Simulation summary

We ran SOGGA on AgEuFSe (P4/nmm) (under uniaxial strain of +1% in the [110] direction) and found that its calculated band gap is 0.00 eV. As measured, unstrained AgEuFSe (P4/nmm) has a band gap of 2.11 eV (powder, diffuse reflectance spectroscopy).

When Sn3SeS5 (R3) is calculated with evGW0@r²SCAN, the calculated band gap is 2.40 eV.

We ran r²SCAN+SOC on PdTa (P4/nmm) and found that its calculated band gap is 0.00 eV.

When tetragonal zircon BiO4V (I4_1/amd) is calculated with TASK, the calculated band gap is 3.26 eV.